Computed values

crystal; space group; expt.; method; calculated min. direct gap [eV]
beta-indium monoselenide; -; band gap 1.34 eV (as the energy of the lowest free exciton, at 17 K, by optical absorption, on a single crystal); hybrid DFT (HSE06); 1.122
Al₂NP; P3m1; -; B3LYP; 0.797